Neutral hydrogen in an interstitial position (H_{i}) in Co2Hf3Ni2Si5 [Pmm2] (cell size N_atoms = 24) was studied in r2SCAN+rVV10, where its density of states within about 0.4 eV of the Fermi level equals 0.442 states/eV per atom.

Within HSEsol, a neutral Ga vacancy (5-fold site) in Y2Ni4Ga3Si [P-4m2] (30-atom cell) is found to have a density of states within about 0.4 eV of the Fermi level of 0.472 states/eV per atom.

Within PBEsol, tin-site indium (InSn) in Ni2PdSn [P4/mmm] (25% In substitution) is found to have a density of states within about 0.4 eV of the Fermi level of 0.928 states/eV per atom.

Within HSE06, a neutral phosphorus vacancy (VP) in AgO8P2Rh [C2/m] (cell size N_atoms = 36) is found to have a density of states within about 0.4 eV of the Fermi level of 0.007 states/eV per atom, a net spin moment of the cell of 1 μB and a largest spin moment on one atom of 0.782 μB.

Within HSE06, Mn2Ni5Si [Pbam] is found to have a density of states within about 0.4 eV of the Fermi level of 0.206 states/eV per atom, a spin polarisation near the Fermi level of 12.34 % and a largest spin moment on one atom of 3.977 μB.

Within PBEsol, Cu2Ga3Sc [P6/mmm] is found to have a density of states within about 0.4 eV of the Fermi level of 0.303 states/eV per atom.

Within PBEsol, Cu4MnSn [Cm] is found to have a density of states within about 0.4 eV of the Fermi level of 0.291 states/eV per atom and a largest spin moment on one atom of 3.978 μB. In the lab, Cu4MnSn (F-43m) shows an ordered moment of 4.7 μB (for Mn, at 22 K, by neutron diffraction).

rhombohedral barium bismuthate was studied in vdW-DF-C09, where its density of states within about 0.4 eV of the Fermi level equals 0.120 states/eV per atom.

Nitrogen-site oxygen (ON) in In2NZr6 [Fm-3m] (1 of 4 replaced) was studied in PBEsol, where its density of states within about 0.4 eV of the Fermi level equals 0.955 states/eV per atom.

Within r2SCAN-L, a neutral Si vacancy in Ta4AlSi [P4/mcc] (24-atom cell) is found to have a density of states within about 0.4 eV of the Fermi level of 0.622 states/eV per atom.

A neutral zirconium vacancy (VZr) (15-fold site) in AlSZr3 [Cmcm] (cell size N_atoms = 30) was studied in r2SCAN, where its density of states within about 0.4 eV of the Fermi level equals 0.640 states/eV per atom.

Neutral nitrogen in an interstitial position (N_{i}) in Al8Hf3Sc [P3m1] (cell size N_atoms = 36) was studied in r2SCAN, where its density of states within about 0.4 eV of the Fermi level equals 0.349 states/eV per atom.

Within PBEsol, Y substituting for Zr (12-fold site) in Zr5Te4 [I4/m] (1 in 15) is found to have a density of states within about 0.4 eV of the Fermi level of 0.703 states/eV per atom.

Within PBEsol, Rh3Zn [I4/mmm] is found to have a density of states within about 0.4 eV of the Fermi level of 0.870 states/eV per atom.

Germanium-site molybdenum (MoGe) in L12 GeNi3 [Pm-3m] (1 of 8 replaced) was studied in LDA, where its density of states within about 0.4 eV of the Fermi level equals 0.622 states/eV per atom.

Neutral antisite platinum on the germanium sublattice (PtGe) (next to 1 Ni and 8 Pt) in Ge3NiPt5 [Cm] (cell size N_atoms = 27) was studied in r2SCAN, where its density of states within about 0.4 eV of the Fermi level equals 0.432 states/eV per atom.

Within r2SCAN, nitrogen-site chlorine (Cl_{N}) (next to 5 Ti and 1 V) in C3N3Ti5V [Pm] (1 of 6 replaced) is found to have a density of states within about 0.4 eV of the Fermi level of 0.351 states/eV per atom.

Within HSE06, a neutral scandium vacancy (VSc) in PdSc2Zr [P4/mmm] (cell size N_atoms = 32) is found to have a density of states within about 0.4 eV of the Fermi level of 0.746 states/eV per atom.

Iridium-site lead (PbIr) in Al2CuIr [Cmme] (12.5% Pb substitution) was studied in PBEsol, where its density of states within about 0.4 eV of the Fermi level equals 0.280 states/eV per atom.

Within SG4, ruthenium-site indium (InRu) in AgNiRu2 [Cmmm] (1 of 18 replaced) is found to have a density of states within about 0.4 eV of the Fermi level of 1.363 states/eV per atom.

Ti3Pt [Pm-3n] was studied in optPBE-vdW, where its density of states within about 0.4 eV of the Fermi level equals 1.271 states/eV per atom.

Within HSE12s, neutral boron in an interstitial position (B_{i}) in Au3PdZr2 [P4mm] (cell size N_atoms = 24) is found to have a density of states within about 0.4 eV of the Fermi level of 0.320 states/eV per atom.

Within WC, Zn substituting for Fe (11-fold site) in MgFe6P4 [P-6m2] (8.33% Zn) is found to have a density of states within about 0.4 eV of the Fermi level of 0.876 states/eV per atom, a spin polarisation near the Fermi level of -22.66 %, a net spin moment of the cell of 5.917 μB and a largest spin moment on one atom of 1.553 μB.

Within r2SCAN-L, PdSn2 [Fm-3m] (remark: doubtful) is found to have a density of states within about 0.4 eV of the Fermi level of 0.393 states/eV per atom.